First-principles data

crystal, space group, case, theory, mean atomic volume [Å^3/atom], experiment
cubic perovskite BaNbO3, "Pm-3m, cubic", -, MS-B86bl, 13.9, volume = 13.18 Å³/atom (diffraction)
CrRu4, I4/m, -, SevenNet-l3i5 (machine-learned potential), 13.7, -
La2BiTe, Pmmn, -, r2SCAN+SOC, 35.5, -
monoclinic SnPt2SeS2, "C2/m, monoclinic", -, r2SCAN, 21.1, -
trigonal BaCaAg2As2, "P-3m1, trigonal", -, r2SCAN, 24.9, -
hexagonal Ni2Ga2S5, "P63/mmc, hexagonal", -, r2SCAN+rVV10, 17.6, -
triclinic ordered Hf0.5Ti0.5Te2, "P-1, triclinic", -, r2SCAN+D3(BJ), 28.9, -
rhombohedral AuSbO2, "R-3m, rhombohedral", -, MS1, 17.4, -
trigonal Ag2PdAl3, "P3m1, trigonal", -, MACE-MPA-0 (machine-learned potential), 16.5, -
Nb5Ge3, I4/mcm, at 15 GPa, PET-MAD-S 1.6 (machine-learned potential), 15.6, -
trigonal CsNa2Cl3, "P-3m1, trigonal", -, PET-OMAD-S (machine-learned potential), 27.3, -
monoclinic FeNb2S6, "Cm, monoclinic", -, HSE06+D3, 18.1, -
Mg8Pd2Ag4SnSi, C2/m, at 3 GPa, PBEsol, 17.0, -
cubic Mn2CoSn, "F-43m, cubic", P = 15 GPa, r2SCAN, 13.5, -
CdHgS2, R3m, -, Stillinger-Weber (force field), 25.0, -
orthorhombic GeSn2Se2Te, "Fmm2, orthorhombic", -, PET-OMat-S (machine-learned potential), 27.9, -
tetragonal Ru3PtNiAl5, "P4mm, tetragonal", -, HSE06, 13.1, -
trigonal Cd2EuSb2, "P-3m1, trigonal", -, r2SCAN, 29.9, -
Zr5Ni4Al, P4/m, -1.6% uniaxial strain along [110], r2SCAN, 16.9, -
rhombohedral Pt3O8, "R-3, rhombohedral", -, PBEsol, 10.5, -
CGe8Si3, P3m1, -, PBEsol, 20.1, -
tetragonal Cd3Dy, "I4/mmm, tetragonal", -, PBEsol, 22.1, -
monoclinic Li2Sn3GeTe6, "C2/m, monoclinic", -, PBEsol, 26.9, -
NaSnCl3, Cm, -, PBEsol, 29.0, -
orthorhombic AuGe4, "Ccce, orthorhombic", -, HSE06, 18.9, -
hexagonal TiPdGe, "P-62m, hexagonal", +1% axial strain in the [1-100] direction, r2SCAN, 15.6, "unstrained TiPdGe (P-62m): volume = 15.52 Å³/atom (293 K, diffraction)"
rhombohedral Co3CuAl3, "R3m, rhombohedral", -, SevenNet-0 (machine-learned potential), 13.0, -
MgMnMo2O8, P2, -0.5% biaxial strain in the (010) plane, SevenNet-l3i5 (machine-learned potential), 11.6, -
monoclinic HfWO5, "C2/m, monoclinic", -, PBEsol, 14.0, -
trigonal V2Co, "P-3m1, trigonal", -, PBEsol, 11.8, -
orthorhombic In4N2PAs, "Pmm2, orthorhombic", P = 4.5 GPa, PBEsol, 19.6, -
IrSnTe, P21/c, -, SevenNet-l3i5 (machine-learned potential), 23.7, -